Calculated properties

In the lab, ICl (P21/c) shows a formation enthalpy of -8.4 kcal/mol (298 K). Within r2SCAN-L, iodine monochloride (ICl) [P2_1/c] is found to have an enthalpy of formation of -0.2 eV atom⁻¹.

When CaSiN2 (Pbca) is measured, a = 5.123, b = 10.207, c = 14.823 Å (150 K, diffraction, on the paper's own axes). Within OFR2, α-calcium silicon nitride is found to have an a-axis lattice constant of 5.106 angstrom, a b-axis lattice constant of 10.159 angstrom and a cell length c of 14.824 angstrom.

In the lab, InAs (F-43m) shows a bulk modulus of 61 GPa. Within RPBE, zinc-blende indium arsenide [F-43m] is found to have a bulk modulus of 44 GPa.

Experimentally, RuS2 (Pa-3) has a band gap of 1.4 eV. Within GGA-PBEsol, pyrite-type RuS2 [Pa-3] is found to have a theoretical band gap of 0.5 eV.

Measurements on YFeO3 (Pnma) find a size of the birefringence of 0.034 (single crystal, n_a - n_b, light along c, wavelengths 1100-1800 nm; later compensator data somewhat smaller, polarization rotation spectrum). Within HSE, orthoferrite YFeO3 (based on the r2SCAN crystal structure) (remark: on the structure from r²SCAN, of the electrons alone, at long wavelengths) is found to have an index of refraction (n) of 2.23 and an optical birefringence of 0.0499.

As measured, EuTiO3 (Pm-3m) has a Young's modulus of 280 GPa (from the resonant ultrasound elastic moduli of Li et al.), a C11 of 307.2 GPa (cubic perovskite, single crystal, 288 K, resonant ultrasound spectroscopy) and a C12 of 107.1 GPa (at 288 K, by resonant ultrasound spectroscopy, on a single crystal). europium titanate (EuTiO3) [Pm-3m] was studied in optB86b-vdW, where its isotropic shear modulus equals 107 GPa, its polycrystalline elastic modulus E equals 269 GPa, its polycrystalline Poisson's ratio ν equals 0.262, its C11 equals 354 GPa, its C12 equals 106 GPa and its C13 equals 106 GPa.

Within HSEsol, pyrite-type NiS2 [Pa-3] is found to have an isotropic shear modulus of 74.5 GPa, a polycrystalline elastic modulus E of 179 GPa, a polycrystalline Poisson's ratio ν of 0.201, a C11 of 206 GPa, a C12 of 46.6 GPa and a C13 of 46.6 GPa.

Experimentally, Fe2As (P4/nmm) has a bulk modulus of 168.6 GPa (high-pressure synchrotron X-ray diffraction). diiron arsenide (Fe2As) [P4/nmm] was studied in vdW-DF3-opt2, Reuss's bound, as under hydrostatic pressure, where its bulk modulus equals 150 GPa.